compound	symmetry	case	functional	result	experiment
Kr	#225	-	HSE12+SOC	calculated smallest valence-to-conduction band gap at the same k-point 8.796 eV; median ħω of optical transitions 14.35 eV	Kr (solid, Fm-3m): band gap = 11.61 eV
YNiIn	Pnma	-	r2SCAN meta-GGA	DOS near E_F (about ±0.4 eV) 0.596 states/eV per atom; relative energy E_rel (reference: P-62m structure) 18.95 meV per atom	-
C6H8N2	#14	-	optB88-vdW	calculated E_g 2.51 eV	-
Cd7ZnSeTe7	#160	-	HSE06 hybrid DFT	calculated E_g 1.25 eV	-
HfO2	Pmn21	+1.12% shear strain between [100] and [010]	r2SCAN meta-GGA	strain energy per atom 0.399 meV per atom; shear stress τ 1.023 GPa	-
WMo2	#2	at 10 GPa	r2SCAN meta-GGA	DOS near E_F (about ±0.2 eV) 0.506 states/eV per atom	-
LiZrIrSn	#216	-	HSE06 hybrid DFT	calculated E_g 2.22 eV	-
As2Se3	C2/m	+2% uniaxial strain along [010]	HSE06+D3	a-axis lattice constant 13.70 angstrom; cell length b 3.779 angstrom; unit-cell parameter c 9.408 angstrom; mass per unit volume 5.298 g/cm^3; nearest-neighbor distance averaged over all atoms 2.463 angstrom; shortest Se nearest-neighbour distance 2.402 angstrom	As2Se3 (C2/m): a = 13.37, b = 3.73, c = 9.31 Å (powder, diffraction, on the paper's own axes); unstrained As2Se3 (amorphous): density = 4.56 g/cm³